MEAM (force field) run on Co6 Fe4 Mn5 Ni1 [Fmmm] finished: K_0 = 184 GPa
MACE-MPA-0 (machine-learned potential) run on Al1 Ga3 In4 P8 [P3m1] finished: K_0 = 73 GPa
DFT (r2SCAN) run on In4 N3 P1 [P-43m] finished: K_0 = 113 GPa
DFT (PBE) run on Al3 Ge1 Ru4 [Im-3m] finished: K_0 = 212 GPa
DFT (PBE) run on ordered In0.5Ga0.5N [C2/m] finished: K_0 = 177 GPa
PET-OMat-S (machine-learned potential) run on Fe8 Hf2 Mo1 W1 [P3m1] finished: K_0 = 139 GPa
MACE-MPA-0 (machine-learned potential) run on barium orthostannate [Pbam] finished: K_0 = 79 GPa
PET-OMAD-S (machine-learned potential) run on ordered W0.5Mo0.5N [P3m1] finished: K_0 = 272 GPa
DFT (PBEsol) run on NiRu3Al4 [Im-3m] finished: K_0 = 208 GPa
DFT (r2SCAN) run on ordered Sn0.25Si0.25Ge0.5 [Cm] finished: K_0 = 68 GPa
MACE-MPA-0+D3(BJ) (machine-learned potential) run on ordered Zr0.5Ti0.5O2 [Pmc2_1] finished: K_0 = 43 GPa; vs experiment: Zr0.5Ti0.5O2 (columbite-type (alpha-PbO2), disordered cations, Pbcn): bulk modulus 144 GPa (ceramic, 300 K, high-pressure x-ray diffraction)
DFT (PBE) run on Ge4 Pb3 Si1 [P-43m] finished: K_0 = 42 GPa
DFT (PBE) run on Fe1 Pd1 Si2 Zr1 [I-4m2] finished: K_0 = 174 GPa
MACE-MPA-0 (machine-learned potential) run on Fe2 Mn1 [P-3m1] finished: K_0 = 115 GPa
SevenNet-0 (machine-learned potential) run on CsRbTeSe4 [Cm] (remark: doubtful: it relaxed to a cell whose proportions differ from the given one's by over 8%) finished: K_0 = 10 GPa
DFT (PBE) run on ordered Sn0.5Si0.5C [I-42d] finished: K_0 = 165 GPa
DFT (r2SCAN) run on Ga3 In1 P3 Sb1 [R3m] finished: K_0 = 71 GPa
MACE-MPA-0+D3(BJ) (machine-learned potential) run on ordered In0.75Ga0.25Sb [P-43m] finished: K_0 = 47 GPa
DFT (r2SCAN) run on ordered Si0.5Sn0.25Ge0.25 [Pmm2] finished: K_0 = 73 GPa
PET-OMAD-S (machine-learned potential) run on Al3 As2 Ga2 P2 Sb1 [Cm] finished: K_0 = 67 GPa
DFT (LDA) run on Hg3 S1 Te5 Zn3 [P3m1] finished: K_0 = 52 GPa
DFT (PBEsol) run on ordered Mg0.5Zn0.5O [Cmmm] finished: K_0 = 121 GPa
GFN1-xTB (tight binding) run on Al1 Ga1 In2 N4 [Pm] finished: K_0 = 85 GPa
DFT (PBEsol) run on GaAl3Sb3As [Pm] finished: K_0 = 57 GPa